Calculated properties

GGA-PBE gives trigonal Sn₂ZrBa₃O₉ (P3̄m1) a hole mass (harmonic mean over directions) of 1.102 m_e.

GGA-PBE predicts that MgZn3O4 (Amm2) (remark: doubtful) has a static dielectric constant of 9.

vdW-DF-cx gives cubic LaAu₃ (Fm3̄m) (remark: doubtful) a density of states within about 0.2 eV of the Fermi level of 0.372 states/eV per atom.

When SnCuNi2 (Fm-3m) is measured, the volume is 13.05 Å³/atom (diffraction). GGA-PBE gives hexagonal SnCuNi₂ (P6̄m2) a volume of 16 Å³/atom.

GGA-PBE gives orthorhombic NbLiSO (P222₁) a volume of 16 Å³/atom.

GGA-PBEsol predicts that Lu (P63/mmc) has a density of states within about 0.2 eV of the Fermi level of 1.616 states/eV per atom, a mean Fermi velocity of 3.198 10⁵ m/s, a Drude plasma energy (mean over directions) of 4.446 eV, a Drude plasma energy (in the basal plane) of 3.773 eV, a Drude plasma energy (along c) of 5.553 eV and a resistivity times mean free path, ρλ (mean over directions) of 9.364 10⁻¹⁶ Ω m².

SCAN gives hexagonal YTe (P6̄m2) (+0.75% equibiaxial strain in (0001)) a density of states within about 0.2 eV of the Fermi level of 1.309 states/eV per atom, a mean Fermi velocity of 2.801 10⁵ m/s, an energy relative to the unstrained cell of 0.914 meV/atom and a mean in-plane stress, positive in tension of 0.815 GPa.

LDA predicts that a two-dimensional structure of Sb₂SeTe₂ (in-plane εxx = εyy = -3%) (remark: doubtful) has an electron affinity of 4.4 eV.

Measurements on InSe (γ, R3m) find a hole mass of 0.73 m_e (in the basal plane, photoluminescence). rev-vdW-DF2 gives monoclinic InSe (C2/m) a hole mass (harmonic mean over directions) of 0.240 m_e.

Measurements on NaBr (Fm-3m) find a Young's modulus of 30 GPa (polycrystal, 298 K) and a Poisson's ratio of 0.26. Measurements on NaBr (cubic, Fm-3m) find a shear modulus of 11 GPa (293 K, polycrystal average from single-crystal data). Measurements on NaBr (rock salt, Fm-3m) find a longitudinal speed of sound of 3.355 km/s (295 K, Hill average of single-crystal elastic constants, ultrasonic pulse) and a transverse speed of sound of 1.912 km/s (300 K, Hill average of single-crystal elastic constants, ultrasonic pulse). AM05 predicts that NaBr (P63/mmc) (started as P-62m) has a shear modulus (Hill average) of 8.84 GPa, a Young's modulus (Hill average) of 22.78 GPa, an energy relative to the CsCl type structure of -86.69 meV/atom, a Poisson's ratio (Hill average) of 0.289, a longitudinal speed of sound in a polycrystal of 3.107 km/s and a transverse speed of sound in a polycrystal of 1.692 km/s.

LDA predicts that monoclinic AlGaMn₄B₄ (C2/m) (+1% equibiaxial strain in (010)) has a net magnetic moment of 0.1 μB/atom.

rev-vdW-DF2 predicts that tetragonal BaGeCl₄ (P4/nmm) has a mean electron effective mass of 0.50 m_e.

PET-OMat-S (machine-learned potential) gives tetragonal AlYLa₂O₆ (P4/mmm) a volume of 14 Å³/atom.

HSE06@PBE predicts that monoclinic Zn₂HgCdTe₄ (Cm) (ε_[010] = +3%, uniaxial) has a calculated band gap of 1.0 eV.

GGA-PBE predicts that a two-dimensional structure of ZrTiNTe₂ has a density of states within about 0.2 eV of the Fermi level of 0.379 states/eV per atom.

GGA-PBE predicts that α-CsCrCl3 (P63/mmc) (spins ferromagnetic) has a net magnetic moment of 0.8 μB/atom.

GGA-PBE predicts that Zn6SeTe5 (P-3m1) has a calculated band gap of 0.0 eV.

GGA-PBE gives TaNbO5 (Immm) (at 1.5 GPa) a calculated band gap of 1.9 eV.

r²SCAN predicts that orthorhombic GeIn₂S₂Te₂ (Imm2) has a density of states within about 0.2 eV of the Fermi level of 0.241 states/eV per atom.

r²SCAN predicts that orthorhombic CrKOF₃ (Pbam) has a largest spin moment on one atom of 2.090 μB.

GGA-PBEsol predicts that Ti3SSe5 (P3m1) has a density of states within about 0.2 eV of the Fermi level of 0.302 states/eV per atom.

HSE06@PBE gives trigonal Al₄GaBN₆ (P3m1) a calculated smallest direct gap of 4.811 eV.

MACE-MPA-0 (machine-learned potential) gives hexagonal Ir₆HfBaSi₄ (P6/mmm) (remark: without LO-TO splitting) a highest zone-center phonon frequency of 465 cm-1.

GGA-PBE predicts that cubic Cs₃Sb (Fm3̄m) (+0.8% equibiaxial strain in (110)) (remark: without LO-TO splitting) has a highest zone-center phonon frequency of 65 cm-1.